First-principles data

| compound | space group | system | functional | result | experiment |
|---|---|---|---|---|---|
| CuTeI | P4_122 | - | r²SCAN+rVV10 | mean atomic volume 29.2 Å³ per atom | - |
| Li7MgSi2 | P2_1/m | - | DFT (PBE) | heat of formation -0.21 eV/atom | - |
| LaMnGa | Amm2 | - | r2SCAN meta-GGA | mass per unit volume 6.22 g/cm³; energy above the convex hull of competing phases 26 meV/atom; atomisation energy per atom 3.77 eV/atom; density of states at the Fermi level 0.27 per eV per atom | - |
| SbO2F | Cmc2_1 | - | r²SCAN+rVV10 | net magnetization 0.00 Bohr magnetons per atom | - |
| BiVO3 | P2_1/c | - | r²SCAN+U | computed bandgap 1.07 eV | - |
| ScBe2CN | C2/m | - | r2SCAN meta-GGA | mean atomic volume 8.7 Å³ per atom | - |
| Tl2TeBr6 | P4/mnc | - | r2SCAN meta-GGA | mean atomic volume 33.9 Å³ per atom | volume 33.10 Å³/atom (diffraction) |
| Sr2CrWO6 double perovskite | I4/m | - | r²SCAN+U+rVV10 | heat of formation -2.75 eV/atom | - |
| SrRhZn2 | R-3m | - | r2SCAN meta-GGA | G 27 GPa; elastic modulus (E) 72 GPa | - |
| NbAu5Ga2 | Pmc2_1 | NM calculation | r2SCAN meta-GGA | heat of formation -0.09 eV/atom | - |
| MnSc2VO6 | R3 | - | r2SCAN meta-GGA | mean atomic volume 11.0 Å³ per atom | - |
| LiFe(AsO4)(OH) | P-1 | - | r²SCAN+U | net magnetization 0.00 Bohr magnetons per atom | - |